Simulation summary

Experiment gives CO2 (Pa-3) a volume of 14.82 Å³/atom (150 K, diffraction). According to rVV10, CO2 (space group Pa-3) (remark: doubtful: two programs disagree under rVV10) has a mean atomic volume of 13.9 A^3/atom.
According to rVV10, SnBi4Se7 (space group P-3m1) (on the lattice of SnBi4S7) has a min. optical phonon freq. at Γ (imag. as negative) of 28.25 cm-1.
According to SevenNet-l3i5 (machine-learned potential), MnCuGdGe2 (space group I-4m2, no. 119) (-3.6% biaxial strain in the (100) plane) has a mean atomic volume of 16.9 A^3/atom.
At the HSE06 hybrid DFT level, Ca2Cu2PAs (space group P-6m2) (+1.6% uniaxial strain along [1-100]) shows a calculated min. direct gap of 1.364 eV, a strain-induced change in total energy of 2.398 meV atom⁻¹ and a uniaxial tensile stress (negative in compression) of 2.454 GPa.
According to PET-OMat-S (machine-learned potential), SnV6Sb (space group Pm-3, no. 200) (remark: without LO-TO splitting) has a top zone-centre optical mode of 257 cm-1.
According to MACE-MPA-0 (machine-learned potential), MnBaO2 (space group Cmcm, no. 63) (remark: doubtful: it relaxed to a cell whose proportions differ from the given one's by over 8%; without LO-TO splitting) has a top zone-centre optical mode of 466 cm-1.
According to SevenNet-0+D3(BJ) (machine-learned potential), TaBaNO2 (space group P4mm, no. 99) has a min. optical phonon freq. at Γ (imag. as negative) of 116.3 cm-1.
At the AM05 level, GaInAlBAs4 (space group Pm, no. 6) shows a ΔE_f of -0.12 eV atom⁻¹.